DFT results

r2SCAN, at 300 K with vibrations run on cubic Laves phase YCo2 finished: volume at 300 K with vibrations by r2SCAN = 15.67 Å³ per atom [experiment: volume = 15.65 Å³/atom (diffraction)]
r2SCAN, at 300 K with vibrations run on CaMg2 in Fd-3m finished: volume at 300 K with vibrations by r2SCAN = 28.87 Å³ per atom [experiment: CaMg2 (P63/mmc): volume = 28.74 Å³/atom (293 K, diffraction)]
r2SCAN, at 300 K with vibrations run on LiMgMn2GeAs in P4mm finished: volume at 300 K with vibrations by r2SCAN = 17.73 Å³ per atom
r2SCAN, at 300 K with vibrations run on BeGaBO4 in I-4 finished: volume at 300 K with vibrations by r2SCAN = 8.71 Å³ per atom
r2SCAN, at 300 K with vibrations run on Hf3Ir4Al in P4/mmm finished: volume at 300 K with vibrations by r2SCAN = 16.48 Å³ per atom
r2SCAN, at 300 K with vibrations run on orthorhombic CoTe2 in Pnnm finished: volume at 300 K with vibrations by r2SCAN = 22.65 Å³ per atom [experiment: volume = 21.60 Å³/atom (diffraction)]
r2SCAN, at 300 K with vibrations run on Zn4Ta2O9 in P-3c1 finished: volume at 300 K with vibrations by r2SCAN = 11.06 Å³ per atom
r2SCAN, at 300 K with vibrations run on LaTaO4 in Cmc21 finished: volume at 300 K with vibrations by r2SCAN = 13.79 Å³ per atom [experiment: volume = 13.63 Å³/atom (diffraction)]
r2SCAN+rVV10, at 300 K with vibrations run on ordered InSb0.25As0.75 in P-43m finished: volume at 300 K with vibrations by r2SCAN = 29.88 Å³ per atom
r2SCAN, at 300 K with vibrations run on TcMn3Si4 in R3 finished: volume at 300 K with vibrations by r2SCAN = 12.68 Å³ per atom
r2SCAN+rVV10, at 300 K with vibrations run on cubic Na3Bi finished: volume at 300 K with vibrations by r2SCAN = 28.18 Å³ per atom
r2SCAN+rVV10, at 300 K with vibrations run on NiSeS in F-43m finished: volume at 300 K with vibrations by r2SCAN = 18.37 Å³ per atom